Simulation summary

| compound | symmetry | case | theory | remark | result | measured |
|---|---|---|---|---|---|---|
| LuIrF6 | No. 148 | - | r2SCAN+rVV10 | - | enthalpy of formation -2.92 eV/atom | - |
| ScBe5C3F | R3m | - | PBEsol | - | total magnetic moment per atom 0.00 Bohr magnetons per atom | - |
| ThMnCo4 | P-6m2 | double counting: fixed, kelvin: 600 | PBEsol+DMFT at 600 K with a fixed double counting, paramagnetic | - | DMFT spectral gap in the paramagnetic state 0.0 eV; largest long-lived local moment along one axis in paramagnetic DMFT 3.0 Bohr magnetons; largest instantaneous local magnetic moment along one axis from DMFT 3.27 Bohr magnetons | - |
| AlCr(BO3)2 | No. 148 | - | r2SCAN+U | - | enthalpy of formation -2.80 eV/atom | - |
| ReCoSi | No. 40 | - | r2SCAN | - | maximum magnetic moment on an individual atom 0.43 Bohr magnetons; saturation magnetization 0.14 T; unsigned degree of spin polarisation at EF 7 %; lowest energy among non-FM spin configurations, referenced to FM 6 meV per magnetic atom | - |
| Sr2YOsO6 | No. 14 | - | r2SCAN | - | enthalpy of formation -2.75 eV/atom | - |
| CdMn2O3 | P-3m1 | - | G0W0 from HSE06 | - | spin-conserving Eg^dir (G0W0/HSE06) 2.07 eV; exchange splitting of the conduction band minimum from G0W0 on top of HSE06 0.00 eV; HSE06+G0W0 band gap 2.07 eV; energy separation between spin-up and spin-down valence band maxima from one-shot GW on HSE06 0.00 eV | - |
| BiCrO3 | No. 62 | transition: Néel | r2SCAN+U fit to orders, Monte Carlo | - | antiferromagnetic ordering temperature T_N by total-energy mapping 86 K | BiCrO3 (perovskite, C2/c): Néel temperature 110 K (G-type antiferromagnet or parasitic weak ferromagnet) |
| MnSe2O7 | R-3 | - | r2SCAN+U | - | total magnetic moment per atom 0.00 Bohr magnetons per atom | - |
| LaCu | No. 221 | - | r2SCAN | - | total magnetic moment per atom 0.00 Bohr magnetons per atom | - |
| ThCr2Si2-type RbCo2Se2 | - | - | r2SCAN | - | D_calc 5.46 g/cm³; energy relative to competing phases 55 meV atom⁻¹; cohesive energy 3.65 eV/atom | - |
| GdPtP | No. 187 | - | the Hubbard-I limit (on PBEsol, with multiplets scaled to measurement) | - | f-ion oxidation state (Hubbard-I) 3; VB → f electron transfer energy in the Hubbard-I limit 4.8 eV | - |
| RbIO4 | No. 141 | - | G0W0 with spin-orbit coupling | - | calculated band gap Eg 6.61 eV | - |
| TaON | No. 166 | - | r2SCAN | - | total magnetic moment per atom 0.00 Bohr magnetons per atom | - |
| HfFe4Ge2 | No. 58 | - | r2SCAN | - | enthalpy of formation -0.21 eV/atom | - |
| Cu2PdO3 | C2/c | - | r2SCAN | - | total magnetic moment per atom 0.00 Bohr magnetons per atom | - |
| IrTeBr | No. 12 | - | r2SCAN+rVV10 | - | enthalpy of formation -0.30 eV/atom | - |
| TlTaS3 | No. 36 | - | r2SCAN | - | volume 27.6 Å³ per atom | TlTaS3 (Pnma): volume 22.97 Å³/atom (diffraction) |
| RbBaPO4 | Pnma | - | HSEsol | - | enthalpy of formation -2.83 eV/atom | - |
| ScTa4N5 | No. 166 | - | r2SCAN | - | volume 10.6 Å³ per atom | - |
| TiCo2Ni | No. 63 | - | r2SCAN | - | D_calc 7.95 g/cm³; energy relative to competing phases 42 meV atom⁻¹; cohesive energy 4.95 eV/atom; electronic density of states at the Fermi level N(EF) 0.66 per eV per atom | - |
| KMnCrF6 | F-43m | - | r2SCAN+U | - | enthalpy of formation -3.06 eV/atom | - |
| ZrNTe | No. 166 | - | r2SCAN | - | total magnetic moment per atom 0.00 Bohr magnetons per atom | - |
| Au2PdSn | No. 59 | - | r2SCAN | - | enthalpy of formation -0.19 eV/atom | - |
| RbK2As7 | No. 2 | - | r2SCAN+rVV10 | - | enthalpy of formation -0.44 eV/atom | - |
| LiFeVO4 | No. 63 | - | r2SCAN | - | D_calc 3.90 g/cm³; energy relative to competing phases 49 meV atom⁻¹; cohesive energy 5.41 eV/atom | - |
| GdRh3B | No. 221 | - | r2SCAN | - | D_calc 10.74 g/cm³; cohesive energy 6.10 eV/atom; electronic density of states at the Fermi level N(EF) 0.46 per eV per atom | - |
| Na3Ti4F18 | No. 148 | - | r2SCAN | - | D_calc 2.29 g/cm³; energy relative to competing phases 35 meV atom⁻¹; cohesive energy 5.02 eV/atom | - |
| Na2AgZrO4 | No. 12 | - | r2SCAN | the magnetic order is undecided | maximum magnetic moment on an individual atom 0.43 Bohr magnetons; saturation magnetization 0.12 T; lowest energy among non-FM spin configurations, referenced to FM 0.0 meV per magnetic atom | - |
| RbFeCl4 | No. 62 | - | r2SCAN+U+rVV10 | - | maximum magnetic moment on an individual atom 3.90 Bohr magnetons; saturation magnetization 0.00 T; lowest energy among non-FM spin configurations, referenced to FM -7 meV per magnetic atom | - |
| Rb4CO2(C2O4)2 | P2/m | - | HSE06 | - | calculated lowest direct bandgap 4.60 eV | - |
| MnOsSb | F-43m | - | r2SCAN | - | maximum magnetic moment on an individual atom 3.58 Bohr magnetons; saturation magnetization 0.00 T; unsigned degree of spin polarisation at EF 0.0 %; lowest energy among non-FM spin configurations, referenced to FM -185 meV per magnetic atom | - |